Calculated properties

Ti2HfN3 in No. 139, Zr substituting for Ti, 10% Zr by DFT (PBEsol) → lattice constant a 3.075 Å, lattice constant c 13.06 Å, mean distance from the doped site to its 6 nearest neighbours 2.227 Å, change in volume per atom 1.578 %
TiWSi4 in No. 2 by DFT (PBE) → lattice constant a 3.206 Å, lattice constant b 4.611 Å, lattice constant c 6.523 Å, density 6.829 g/cm³, mean distance to the nearest neighbour 2.637 Å, mean distance from Ti to its 10 nearest neighbours 2.657 Å
cubic ReO3 in Pm-3m, F substituting for O, 1 in 24 by DFT (PBEsol) → lattice constant a 3.775 Å, mean distance from the doped site to its 2 nearest neighbours 1.992 Å, change in volume per atom 0.610 %
MnAl2Te4 in Fmm2, Cr substituting for Mn, 1 in 4 by DFT (PBEsol) → lattice constant a 8.305 Å, lattice constant b 8.285 Å, lattice constant c 12.33 Å, mean distance from the doped site to its 4 nearest neighbours 2.673 Å, change in volume per atom -0.074 %
ZrTiCN in No. 160, P substituting for C, 1 in 7 by r2SCAN meta-GGA → lattice constant a 3.211 Å, lattice constant c 15.63 Å, mean distance from the doped site to its 6 nearest neighbours 2.427 Å, change in volume per atom 3.515 %
WSiC2 in R3m by DFT (PBE) → lattice constant a 3.109 Å, lattice constant c 16.86 Å, density 8.329 g/cm³, mean distance to the nearest neighbour 1.939 Å, shortest distance between two atoms 1.878 Å
ordered Sn0.5Ge0.5Se2 in No. 10 by PBE+D3(BJ) → lattice constant a 5.919 Å, lattice constant b 3.722 Å, lattice constant c 6.466 Å, density 5.913 g/cm³, mean distance to the nearest neighbour 2.620 Å, β of the conventional cell 90.04 °
ordered SrNiSi0.5Ge0.5 in No. 25, As substituting for Ge, 1 in 4 by DFT (PBEsol) → lattice constant a 4.004 Å, lattice constant b 4.601 Å, lattice constant c 6.907 Å, mean distance from the doped site to its 3 nearest neighbours 2.355 Å, change in volume per atom -0.449 %
AlAg2Mg in No. 225 by DFT (PBE) → lattice constant a 6.520 Å
cuprostibite (Cu2Sb), Ag substituting for Cu (12-fold site), under -1.5% of biaxial strain in the (001) plane, 1 in 16 by DFT (PBE) → lattice constant a 3.972 Å, lattice constant c 6.329 Å, mean distance from the doped site to its 12 nearest neighbours 2.783 Å, change in volume per atom 1.468 %
wurtzite GaN in P63mc, Pb substituting for Ga, 1 in 18 by DFT (PBEsol) → lattice constant a 3.215 Å, lattice constant c 5.251 Å, mean distance from the doped site to its 4 nearest neighbours 2.237 Å, change in volume per atom 3.255 %
hexagonal Ge2Sb2Te5, Pb substituting for Sb, 25% Pb by rVV10 → lattice constant a 4.344 Å, lattice constant c 17.43 Å, mean distance from the doped site to its 6 nearest neighbours 3.291 Å, change in volume per atom 0.115 %
NbGeSb in No. 129, Pb substituting for Sb, 1 in 8 by DFT (PBEsol) → lattice constant a 3.698 Å, lattice constant c 8.217 Å, mean distance from the doped site to its 9 nearest neighbours 3.055 Å, change in volume per atom 0.583 %
NbNiSi in F-43m, Ta substituting for Nb, 1 in 8 by DFT (PBEsol) → lattice constant a 5.614 Å, mean distance from the doped site to its 4 nearest neighbours 2.395 Å, change in volume per atom -0.040 %
rock-salt CdS, In substituting for Cd, 1 in 16 by DFT (PBEsol) → lattice constant a 5.412 Å, mean distance from the doped site to its 6 nearest neighbours 2.672 Å, change in volume per atom 0.354 %
AlB2-type HfB2 in P6/mmm by DFT (PBEsol) → lattice constant a 3.127 Å, lattice constant c 3.447 Å, density 11.38 g/cm³, mean distance to the nearest neighbour 2.036 Å, shortest distance between two atoms 1.805 Å [experimental value: a = 3.142, c = 3.476 Å, density 11.2 g/cm³ (hexagonal, theoretical density)]
HfGeSi2O8 in No. 119 by DFT (PBE) → lattice constant a 6.429 Å, lattice constant c 6.037 Å, density 5.794 g/cm³, mean distance to the nearest neighbour 1.710 Å, mean distance from Ge to its 8 nearest neighbours 2.135 Å
Hf3CN2 in No. 164, Zr substituting for Hf (next to 6 N), under +0.8% of biaxial strain in the (0001) plane ({111} on the underlying cubic axes), 16.7% Zr by DFT (PBE) → lattice constant a 3.274 Å, lattice constant c 7.902 Å, mean distance from the doped site to its 6 nearest neighbours 2.307 Å, change in volume per atom 0.251 %
ordered Ta0.5Nb0.5P in No. 44 by DFT (PBE) → lattice constant a 3.332 Å, lattice constant b 3.348 Å, lattice constant c 11.44 Å
ordered Ge0.25Si0.75 in No. 187 by r2SCAN meta-GGA → lattice constant a 3.867 Å, lattice constant c 12.79 Å
SnGeSi in No. 156 by DFT (PBEsol) → lattice constant a 4.141 Å, lattice constant c 20.55 Å
SrTiO3 in P4/mmm, Y substituting for Sr, under +1% of biaxial strain in the (001) plane, 1 in 6 by DFT (PBE) → lattice constant a 3.981 Å, lattice constant c 3.869 Å, mean distance from the doped site to its 12 nearest neighbours 2.730 Å, change in volume per atom -1.223 %
VTlC2 in No. 160 by DFT (PBE) → lattice constant a 3.473 Å, lattice constant c 16.96 Å, density 7.852 g/cm³, mean distance to the nearest neighbour 1.978 Å, shortest distance between two atoms 1.789 Å
Zr2NC in No. 166 by DFT (PBEsol) → lattice constant a 3.264 Å, lattice constant c 16.00 Å, density 7.036 g/cm³, mean distance to the nearest neighbour 2.305 Å, shortest distance between two atoms 2.302 Å